According to r2SCAN+rVV10, monoclinic Au(H₅O₂)(NO₃)₄·H₂O (C2/c, No. 15) has an E_form of -0.59 eV/atom.
At the r²SCAN level, tetragonal Mo₂AgSbO₈ (I4̄, No. 82) shows an E_form of -1.68 eV/atom.
At the r2SCAN+rVV10 level, triclinic C₂₄H₃₂FeN₈O₄ (P1̄, No. 2) shows an E_form of -0.16 eV/atom.
According to r2SCAN+rVV10, orthorhombic AmMnCsSe₃ (Cmcm, No. 63) has an E_form of -1.51 eV/atom.
According to r2SCAN+rVV10, triclinic RhKHCl₆ (P1, No. 1) has an E_form of -1.04 eV/atom.
According to r²SCAN, orthorhombic Zn₅AuCu₂ (Fmmm, No. 69) has an E_form of -0.11 eV/atom.
According to r²SCAN, hexagonal Ga₂Sm (P6/mmm, No. 191) has an E_form of -0.81 eV/atom. As measured, it has a formation enthalpy of -221.1 kJ/mol, or -0.7638 eV/atom (high-temperature direct synthesis calorimetry).
According to r2SCAN+U+rVV10, RbAgMoBr6 (C2/c) has an E_form of -0.91 eV/atom.
According to r²SCAN, rhombohedral Hf₃N₄ (R3̄m, No. 166) has an E_form of -1.79 eV/atom.
At the r²SCAN level, tetragonal Pt₉PdNb₂ (P4/mmm, No. 123) shows an E_form of -0.53 eV/atom.
According to r²SCAN, monoclinic BaSO₄ (P2₁/c, No. 14) has an E_form of -2.43 eV/atom. When BaSO4 (Pnma) is measured, the formation enthalpy is -1473.2 kJ/mol, or -2.5448 eV/atom (298 K).
According to r2SCAN+U, Mg2CoWO6 (R3) has an E_form of -2.39 eV/atom.
At the r²SCAN level, rhombohedral Sn₂AuPd₃Sb₆ (R3̄, No. 148) shows an E_form of -0.24 eV/atom.
At the r²SCAN level, Rb2Li2RhO4 (C2/m) shows an E_form of -1.49 eV/atom.
According to r2SCAN+U, monoclinic CuLi₄TeO₆ (C2, No. 5) has an E_form of -1.79 eV/atom.
At the r²SCAN level, trigonal Pt₂PdSr₆ (P3̄1m, No. 162) shows an E_form of -0.60 eV/atom.
According to r²SCAN, monoclinic Pt₂MgNa₂O₆ (C2/m, No. 12) has an E_form of -1.49 eV/atom.
According to r²SCAN, monoclinic Bi₆TiO₁₆P₂ (C2, No. 5) has an E_form of -1.95 eV/atom.
According to r2SCAN+rVV10, tetragonal K₅Br₄F (I4/mmm, No. 139) has an E_form of -2.11 eV/atom.
According to r²SCAN, hexagonal Ni₅Th₃ (P6̄2m, No. 189) has an E_form of -0.41 eV/atom.
According to r²SCAN, tetragonal MnNdGe (P4/nmm, No. 129) has an E_form of -0.69 eV/atom.
According to r²SCAN, LaNi3Ga4 (P4/mmm) has an E_form of -0.45 eV/atom.
At the r2SCAN+U level, triclinic Mo₄FeSr₅O₁₅ (P1, No. 1) shows an E_form of -2.59 eV/atom.
At the r²SCAN level, cubic IrMg₂Li (Fm3̄m, No. 225) shows an E_form of -0.35 eV/atom.